[DFT-HSE06] Li2TlAsS4(1 0 0) surface in I-42m, 6.6 Å thick layer: surface energy γ = 0.22 J/m2
[LAK] SnSi6C7 in R3, neutral interstitial C, calculated in a cell of 28 atoms: total magnetization of the cell = 2 μB, largest atomic spin magnetic moment = 0.402 μB
[DFT-HSE06] intermetallic La5FeAg2, thin (010)-oriented layer, with a thickness of about 12 Å, orientation given in the ordered crystal's own axes: theoretical bandgap energy = 0.00 eV
[HSE12s+SOC] InTeS(1 0 0) surface in Cmcm, 7.8 Å thick layer (remark: doubtful: it includes the strain energy of another functional's geometry): surface energy γ = 0.59 J/m2
[r²SCAN+rVV10] purple plague (AuAl2) in Fm-3m: electronic density of states near the Fermi level (within about 0.4 eV) = 0.287 states/eV per atom
[DFT-PBEsol] intermetallic BaGa3Al, thin (100)-oriented layer, ≈11-Å-thick layer: cell parameter a = 4.555 Å, b-axis lattice constant = 10.63 Å, mean nearest-neighbor separation = 2.795 Å, thickness d from the bottommost to the topmost atom = 9.255 Å
[TM] ordered PbSe0.5Te0.5(1 0 0) surface in Pmn21, 4.5 Å thick layer: theoretical minimum direct band gap = 1.452 eV; vs measured: bulk PbSe0.5Te0.5 (alloy, Fm-3m): band gap = 0.3 eV (300 K, optical gap)
[PET-OMAD-S (machine-learned potential)] Hf5N4 in I4/m, (101) surface, 11.5 Å film: surface energy γ = 2.26 J/m2